1. MgScAu₄Zn₂ in R3m, R3m order with 75% unlike pairs: PBEsol volume 17 Å³/atom
2. Fe₂SbO in Imma: CHGNet 0.3.0 (machine-learned potential) volume 18 Å³/atom
3. Fe₆NiPtN₂ in P4/mmm, P4/mmm order with 67% unlike pairs: PBEsol volume 11 Å³/atom
4. Ca₂Ag₂Ni₇Au in Pm: HSE06 volume 15 Å³/atom
5. YbAu₃B₂ in P6/mmm: r2SCAN volume 15 Å³/atom
6. CH₄ in I4̄3m: rev-vdW-DF2 (remark: doubtful: two programs disagree under rev-vdW-DF2) volume 9 Å³/atom
7. Co₃Si in P6₃/mmc, +1.5% uniaxial strain along [1-100]: GFN1-xTB (tight binding) volume 11 Å³/atom
8. Sr2CuO2I in R-3m: SevenNet-l3i5 (machine-learned potential) volume 25 Å³/atom
9. Mn5Co6Si in Immm, +1.5% biaxial strain in the (001) plane: MACE-MPA-0 (machine-learned potential) volume 12 Å³/atom
10. ordered In₀.₈Ga₀.₂As₀.₂Sb₀.₈ in Imm2: SevenNet-0 (machine-learned potential) volume 34 Å³/atom
11. MgPd₅In₂ in I4/mmm: PET-MAD-S 1.6 (machine-learned potential) volume 16 Å³/atom
12. Ta₂Cr₃Fe in R3̄m: PBEsol volume 13 Å³/atom
13. Heusler MnCo₂Si in Fm3̄m: LDA volume 11 Å³/atom; vs measured: volume 11.09 Å³/atom (diffraction)
14. SrSb₄O₆Br₂ in I4/mmm: rVV10 volume 19 Å³/atom
15. W in Fd-3m: PET-OMat-S (machine-learned potential) volume 17 Å³/atom; vs measured: W (Im-3m): volume 15.85 Å³/atom (diffraction)
16. Mn2Fe3Al4 in P-3m1, at 12 GPa: PBEsol volume 11 Å³/atom
17. Y3Ga3In2N8 in P2/m: PBEsol volume 12 Å³/atom
18. LiBSe2 in I-42d, -0.5% uniaxial strain along [001]: r2SCAN volume 18 Å³/atom
19. VCo3 in Pm-3m: TM volume 11 Å³/atom; vs measured: VCo3 (P6/mmm): volume 11.21 Å³/atom (diffraction)
20. Zr₂Ti₂Ru₃N₇ in R3m, -1% biaxial strain in the (0001) plane: PBEsol volume 10 Å³/atom
21. RhAgCu₆ in Pmm2: r2SCAN volume 13 Å³/atom
22. In₃Al₄P₄As₃ in R3m, at 3 GPa: PBEsol volume 23 Å³/atom
23. B2AsBi in R3m, +2% uniaxial strain along [11-20]: PET-MAD-S 1.6+D3(BJ) (machine-learned potential) volume 17 Å³/atom
24. ordered Ba₀.₇₅Ca₀.₂₅S in Pm3̄m: PBEsol volume 30 Å³/atom
25. stannite-type Cu₂HgSnS₄, at 6 GPa: LDA volume 19 Å³/atom
26. Ti₅Ni₃ in Im3̄m: HSE06 volume 14 Å³/atom
27. Hf₂CN in P4/mmm: r²SCAN-L volume 12 Å³/atom
28. Ga3B4As4Sb3 in R3m: r2SCAN volume 19 Å³/atom
29. orthorhombic MoB, +0.8% uniaxial strain along [010]: PET-MAD-S 1.6 (machine-learned potential) volume 10 Å³/atom; vs measured: unstrained MoB (I41/amd): volume 10.23 Å³/atom (diffraction)
30. Cu3AsTe4 in I-42m: PET-MAD-S 1.6 (machine-learned potential) volume 27 Å³/atom
31. Cs2CuIrI6 in Fm-3m: PBEsol volume 34 Å³/atom
32. Lu₃S₄ in I4̄3d: MACE-MPA-0 (machine-learned potential) volume 19 Å³/atom